Task: estimate the r²SCAN result for wurtzite-type GaN containing Ge at 18.8% of cation sites and charge-balancing cation vacancies at 6.25% of cation sites (σ = 0, single SQS configuration, Ga36Ge9N48) (remark: not checked against measurements).
Answer: lattice constant a 3.175 Å and c-axis lattice constant 5.171 Å

Task: estimate the DFT-LDA result for ZnO:Ti with compensating cation vacancies, layered hexagonal with the layers fixed flat, cation-site fractions 2.08% Ti and 2.08% vacant (σ = 0, single SQS configuration, Zn46TiO48) (remark: not checked against measurements).
Answer: lattice constant a 3.372 Å and c-axis lattice constant 4.422 Å

Task: estimate the r²SCAN result for wurtzite-type Al0.67Sc0.33N containing Ge at 18.8% of cation sites and charge-balancing cation vacancies at 6.25% of cation sites (σ = 0, single SQS configuration, Al20Sc16Ge9N48) (remark: not checked against measurements).
Answer: lattice constant a 3.300 Å and c-axis lattice constant 4.953 Å

Q: What does r2SCAN+rVV10 give for a perovskite cell of 8 CaTiO3 units with 1 of its titanium atoms replaced by zirconium (stress-free, space group P1, pseudocubic axes a ≤ b ≤ c) (remark: not checked against measurements)?
A: The a is 3.828 Å, the cell parameter along the b axis is 3.840 Å, the c lattice parameter is 3.845 Å, the cell volume per formula unit is 56.50 Å³, the avg. ∠M–X–M (X = anion linking MX₆ octahedra) is 152.7 ° and the maximum absolute deviation of the lattice angles α, β, γ from 90° is 1.1 °.

Q: What does r2SCAN+rVV10 give for w-AlN:La with La at 33.3% of cation sites ((0001) film, 0% biaxial strain, one Al32La16N48 SQS) (remark: not checked against measurements)?
A: The lattice constant a is 3.377 Å and the c-axis lattice constant is 5.401 Å.

Task: estimate the r2SCAN+rVV10 result for TiO2 (rutile) ((100) film at +2% biaxial strain, space group Pnn2, the ideal rutile cell's axes) (remark: not checked against measurements).
Answer: a 4.478 Å, cell parameter along the b axis 4.676 Å, c lattice parameter 3.010 Å and cell volume per formula unit 31.51 Å³

Q: What does HSE give for Ce-substituted polar orthorhombic HfO2 (12.5% of cation sites) with plane-by-plane dopant filling of adjacent cation planes normal to the Pca2_1 c axis (Hf28Ce4O64 supercell, cell shape and volume relaxed to zero stress) (remark: not checked against measurements)?
A: The lattice constant a is 5.284 Å, the unit-cell edge b is 5.088 Å and the c-axis lattice constant is 5.114 Å.

Task: estimate the GGA-PBEsol result for w-ZnO:Ca with Ca at 16.7% of cation sites (σ = 0, single SQS configuration, Zn40Ca8O48) (remark: not checked against measurements).
Answer: lattice constant a 3.316 Å and c-axis lattice constant 5.245 Å

Q: What does r²SCAN give for IrIn3 in No. 136?
A: The a is 7.039 Å and the c lattice constant is 7.262 Å.
Experimentally, it has a = 6.993, c = 7.191 Å (single crystal, single-crystal XRD).

Task: estimate the GGA-PBEsol result for B19 AuCd (lattice parameters b < a < c).
Answer: a 4.772 Å, unit-cell edge length b 3.093 Å and c lattice constant 4.930 Å
In experiments on it, a = 4.766, b = 3.151, c = 4.859 Å (on the paper's own axes).

Q: What does r2SCAN+rVV10 give for w-AlN:La with La at 33.3% of cation sites (σ = 0, single SQS configuration, Al32La16N48) (remark: not checked against measurements)?
A: The lattice constant a is 3.377 Å and the c-axis lattice constant is 5.401 Å.

Q: What does DFT-LDA give for Al-doped polar orthorhombic Hf0.5Zr0.5O2 (Pca2₁) with Al on 6.25% of cation sites and charge-compensating vacancies on 1.56% of O sites ((001) film, +2% biaxial strain, one Hf15Zr15Al2O63 SQS) (remark: not checked against measurements)?
A: The lattice constant a is 5.282 Å, the unit-cell edge b is 5.077 Å and the c-axis lattice constant is 4.943 Å.